Computed values

1. H4Hg2N2BrCl in Pmm2, biaxially strained by -1.2% in the (001) plane: HSE06 volume 16.3 Å³ per atom
2. Pt3Mo in I4/mmm: EAM (force field) volume 15.4 Å³ per atom
3. Fe9Ge in C2/m: PBEsol volume 11.2 Å³ per atom
4. vacancy-ordered double perovskite Cs2TeCl6: LDA volume 28.3 Å³ per atom [measured: volume 31.69 Å³/atom (diffraction)]
5. Al6NbTi in Cmme, under 4 GPa: PBEsol volume 15.2 Å³ per atom
6. Ni3PdGe2 in P4mm: PBEsol volume 12.7 Å³ per atom
7. ZnV4C2As in P-6m2, uniaxially strained by +0.75% along [11-20]: HSE06 volume 11.7 Å³ per atom
8. tetragonal Mo2B, biaxially strained by +1% in the (001) plane: r2SCAN volume 12.3 Å³ per atom [measured: unstrained Mo2B (I4/mcm): volume 12.15 Å³/atom (diffraction)]
9. Ca2Si3O8 in C2/m: r2SCAN volume 10.4 Å³ per atom
10. PdBaC2O6 in R-3m: PBEsol volume 12.7 Å³ per atom
11. CrBaS2 in P4/nmm, biaxially strained by +3% in the (001) plane: PBEsol volume 24.1 Å³ per atom
12. AgGdOSe in P4/nmm, biaxially strained by +4.5% in the (001) plane: r2SCAN volume 19.4 Å³ per atom
13. LaFeO3 in Pm-3m: r2SCAN (remark: doubtful) volume 11.8 Å³ per atom [measured: LaFeO3 (Pnma): volume 12.14 Å³/atom (275 K, diffraction)]
14. O in P42/mnm, at 3 GPa: HSE06+D3 (remark: doubtful: two programs disagree under rVV10) volume 14.2 Å³ per atom
15. BiCu2NdO2Se2 in P4mm: PBEsol volume 16.7 Å³ per atom
16. CdPb4S2Se3 in R3m, under 4 GPa: PET-MAD-S 1.6 (machine-learned potential) volume 25.3 Å³ per atom
17. OsMoKO6 in P312: r2SCAN volume 15.4 Å³ per atom
18. C5H4N2O3Se2 in P-1, under 2 GPa: r2SCAN+D3(BJ) volume 10.6 Å³ per atom
19. Cr4SiN3 in P6_3/mmc: PET-OMat-S (machine-learned potential) (remark: not the ground state) volume 9.7 Å³ per atom
20. CoAsS3 in C2/m: rev-vdW-DF2 volume 18.2 Å³ per atom
21. Al2ZnSiN4 in I-42m: LDA volume 10.1 Å³ per atom
22. CoFe3N4 in P-43m, biaxially strained by +1% in the (001) plane: PBEsol volume 9.2 Å³ per atom
23. Y2SiCrO8 in I-4: PBEsol volume 11.2 Å³ per atom
24. ordered In0.625Ga0.375Se0.875S0.125 in P3m1, under 2 GPa: PET-MAD-S 1.6+D3(BJ) (machine-learned potential) volume 25.6 Å³ per atom